Task: estimate the PBEsol result for tetragonal Sr2ScTaO6 in P4/mmm.
Answer: enthalpy of formation -3.21 eV/atom

Task: estimate the r2SCAN result for trigonal Ga2AlAs3 in P3m1.
Answer: calculated minimum vertical band gap 1.272 eV

Task: estimate the PBE result for trigonal HgMnSSe in P3m1 (remark: not the ground state).
Answer: enthalpy of formation -0.30 eV/atom

Q: What does LDA give for tetradymite-type Sb2SeTe2 (+1.5% biaxial strain parallel to (0001)) (remark: without LO-TO splitting)?
A: The highest Γ-point phonon frequency is 179 cm^-1.
Experiment gives unstrained Sb2SeTe2 (rhombohedral tetradymite-type, R-3m) a highest zone-centre phonon of 168 cm⁻¹ (300 K, polarised micro-Raman).

Q: What does MS2 give for a two-dimensional crystal of MoSSe (remark: doubtful)?
A: The ionization energy is 5.44 eV.

Q: What does r2SCAN give for orthorhombic TiWO5 in Amm2 (uniaxially strained by +1.5% along [001])?
A: The cell volume per atom is 13.0 Å3/atom.

Task: estimate the LDA result for trigonal HfZrVN3 in P3m1 (remark: doubtful).
Answer: cell volume per atom 10.4 Å3/atom

Task: estimate the PBE result for orthorhombic ordered W0.25Mo0.75Se0.5Te1.5 in Imm2 (under +1.5% shear between [001] and [100]) (remark: doubtful: the k-points may have missed a band edge, or a crossing of bands).
Answer: calculated minimum vertical band gap 0.708 eV

Q: What does PBEsol give for monoclinic ordered Mg0.125Cd0.5Zn0.375O in Pm (uniaxially strained by -2.4% along [001])?
A: The E_strain is 1.949 meV/atom and the tension-positive uniaxial stress is -1.750 GPa.

Q: What does GFN1-xTB (tight binding) give for hexagonal ordered W0.5Mo0.5S2 in P-6m2 (-3% biaxial strain parallel to (0001)) (remark: doubtful: it relaxed to a cell whose proportions differ from the given one's by over 8%)?
A: The calculated E_gap is 1.33 eV.
As measured, unstrained W0.5Mo0.5S2 (alloy, P63/mmc) has a band gap of 1.4 eV (photoluminescence at ambient conditions).

Task: estimate the LDA (VWN) result for YScGaN3 in Imm2.
Answer: calculated minimum vertical band gap 1.525 eV

Q: What does PBE give for monoclinic HfVSe4 in P2/m?
A: The net magnetization is 0.19 Bohr magnetons per atom.

Q: What does MACE-MPA-0 (machine-learned potential) give for trigonal ordered In0.5Al0.5P in P3m1?
A: The enthalpy of formation is -0.39 eV/atom.

Q: What does LDA give for rhombohedral Al4C2Ge in R3m (at p = 8 GPa)?
A: The cell volume per atom is 13.0 Å3/atom.

Q: What does PBEsol give for CuO in P42/mnm?
A: The ρ is 5.663 g/cc, the mean nearest-neighbour (NN) spacing is 1.898 Å, the a-axis lattice constant is 5.595 Å, the unit cell dimension c is 2.981 Å and the mean bond length between the Cu site and its 4 nearest neighbours is 1.932 Å.
Measurements on CuO (tenorite, C2/c) find a density of 6.4 g/cm³.

Task: estimate the TASK result for CdZnSSe in P3m1 (+0.75% biaxial strain in the (0001) plane).
Answer: harmonic average of the effective mass of holes over crystal directions 0.487 m_0

Q: What does PBEsol give for rutile HfO2 (uniaxially strained by +3.6% along [100], zero transverse strain) (remark: doubtful)?
A: The εs is 30.6.
Measurements on unstrained HfO2 (phase not stated) find a static permittivity of 21 (approximate value).

Task: estimate the r2SCAN result for orthorhombic SrCl2 in Pnnm (same cell size and shape as CaCl2).
Answer: lowest ω_opt(Γ) (< 0 if imaginary) -27.58 cm^-1

Q: What does PET-MAD-S 1.6 (machine-learned potential) give for orthorhombic AgGaS2 in Amm2?
A: The cell volume per atom is 19.5 Å3/atom.
In the lab, AgGaS2 (I-42d) shows a volume of 21.30 Å³/atom (diffraction).

Q: What does PBE give for Ta2V3CN4 in P3m1 (+1.2% biaxial strain in the (10-10) plane)?
A: The electronic density of states near the Fermi level (within about 0.2 eV) is 0.386 states/eV per atom, the E_strain is 6.263 meV/atom and the average in-plane stress (σxx + σyy)/2 (tensile > 0) is 8.512 GPa.

Task: estimate the MS2 result for Ru2Ni3Zn in P4/mmm (remark: doubtful: it includes the strain energy of another functional's geometry).
Answer: enthalpy of formation 0.04 eV/atom

Task: estimate the LDA result for tetragonal TaHfN2 in P4/mmm (remark: doubtful).
Answer: electronic density of states near the Fermi level (within about 0.2 eV) 0.358 states/eV per atom

Task: estimate the GLLB-SC result for tetragonal BaFCl in P4/nmm (-0.5% biaxial strain parallel to (100)).
Answer: harmonic average of the effective mass of holes over crystal directions 1.855 m_0

Q: What does LDA give for Zn2SO4 in P2/c (+1.5% biaxial strain in the (001) plane, other dimensions held)?
A: The average electron effective mass is 0.39 m_0.

Task: estimate the r2SCAN result for hexagonal LiErTa in P6_3/mmc (remark: doubtful).
Answer: enthalpy of formation 0.49 eV/atom

Q: What does SevenNet-l3i5+D3(BJ) (machine-learned potential) give for PbTiO3 in Amm2?
A: The energy relative to the Pm-3m phase is -13.91 meV/atom.

Task: estimate the WC result for Ag3BO3 in R32.
Answer: cell volume per atom 12.8 Å3/atom
In the lab, it shows a volume of 13.59 Å³/atom (diffraction).

Task: estimate the PBEsol result for rhombohedral Bi2RuFeO6 in R3 (-3.6% biaxial strain parallel to (0001)).
Answer: out-of-plane strain normal to (0001) 7.058 %

Q: What does r2SCAN give for rhombohedral SrNi2Bi2O8 in R-3?
A: The largest single-site spin moment (m_max) is 1.620 μ_B.

Q: What does GW (G0W0@PBE) give for orthorhombic ZrSiO4 in Cmmm?
A: The calculated minimum vertical band gap is 3.208 eV.

Task: estimate the PBE+D3 result for cubic NaI in Fm-3m (uniaxially strained by -3% along [111]).
Answer: harmonic average of the effective mass of holes over crystal directions 0.746 m_0, E_strain 1.714 meV/atom and tension-positive uniaxial stress -0.542 GPa

Q: What does PBE+D3(BJ) give for monoclinic In4GaAlP6 in Cm?
A: The calculated minimum vertical band gap is 1.033 eV.